Simulation summary

[HSE06 hybrid DFT] monoclinic RbLiCuAs [P21/m], +2% (001) biaxial strain: computed direct band gap = 1.648 eV, strain energy = 3.044 meV per atom, average in-plane stress (tensile positive) = 0.817 GPa
[DFT (PBEsol)] cubic Ba2IrPtO6 [Fm-3m]: crystallographic density D_x = 9.512 g/cc, average distance from each atom to its closest neighbor = 2.176 Å, cell length a = 8.089 Å
[HSE06 hybrid DFT] hexagonal ZnTe [P6422], at 6 GPa: atomic volume = 23.8 Å³/atom; vs observed: ZnTe (F-43m) at ambient pressure: volume 28.22 Å³/atom (diffraction)
[DFT-LDA] cubic NpPt2 [Fd-3m]: mean density of states in a window of roughly ±0.2 eV centred on E_F = 2.333 states/eV per atom, near-E_F spin polarization = 85.94 %, max. atomic spin moment m_s = 3.592 Bohr magnetons